Ba3AlSnF5 in P63mc by r²SCAN -> ρ 4.80 g/cm³, energy above the convex hull of competing phases 55 meV/atom, energy of cohesion 4.92 eV/atom
Ni2IrZn2(112) surface in C2/m by r²SCAN (remark: on (112), next to Ir and Ni) -> r2SCAN final-state (FS) energy of CH4 split into neighbouring adsorbates -0.21 eV
sodium hexafluoroniobate (NaNbF6) in R-3 by r²SCAN -> ρ 2.83 g/cm³, energy above the convex hull of competing phases -48 meV/atom, energy of cohesion 4.96 eV/atom
Nd4CdS5F4 in P4/nmm by r²SCAN (remark: 4f moments left out) -> magnetic moment per atom 0.00 μ_B/atom
Hf2TiSi5As in Pmmn by r²SCAN -> calculated band-gap energy 0.00 eV
RhH in Fm-3m, (111) surface, another cut by r²SCAN -> surface energy σ 1.27 J/m^2
AlPO4 in Cmcm, compare: structure by RPBE -> GGA-RPBE atomic volume 10.39 Å³/atom, RPBE formation energy -2.336 eV/atom [measured: AlPO4 (P3221): volume = 12.88 Å³/atom (298 K, diffraction); AlPO4 (berlinite, P3121): formation enthalpy = -1733.4 kJ/mol (298.15 K)]
LaLuAg2 in Fm-3m by r²SCAN -> ρ 8.76 g/cm³, energy of cohesion 3.75 eV/atom, density of states at the Fermi energy 0.611 per eV per atom
Zr3Ga9H in Cm by r²SCAN -> volume per atom 16.2 Å³/atom
GaP:Mg (N_Mg = 1.2×10¹⁵ cm⁻³, ε = +0.52%) by VASP (PBEsol) -> binding energy 43.5 meV, r_rms 2.58 nm, freezeout temperature 81.6 K
ThBeAsN in R-3m, (0001) surface by r2SCAN+rVV10 -> semi-local DFT ionization potential (IP) 5.39 eV, electron affinity χ from a semilocal functional 4.24 eV
AlWO4F in C2/c by r²SCAN -> magnetic moment per atom 0.00 μ_B/atom